crystal  symmetry  lab value  theory  remark  result
H₄B₂O₄  P2₁/c  -  RPBE  it relaxed far from the starting structure  a-axis lattice constant 10.399 Å; lattice parameter b 7.882 Å; length of lattice vector c 9.163 Å; β 132.99 °
α-Ta₂C  -  a = 3.091 Å (α, hexagonal)  r2SCAN0  -  a-axis lattice constant 3.102 Å; length of lattice vector c 4.914 Å
Cs₂Hg₃I₈  Cm  -  BLYP  it relaxed far from the starting structure  a-axis lattice constant 8.070 Å; lattice parameter b 23.932 Å; length of lattice vector c 9.128 Å; β 111.01 °
β-NaBH₄  P4₂/nmc  a = 4.332, c = 5.869 Å (10 K, neutron powder diffraction)  rev-vdW-DF2  -  a-axis lattice constant 4.302 Å; length of lattice vector c 5.818 Å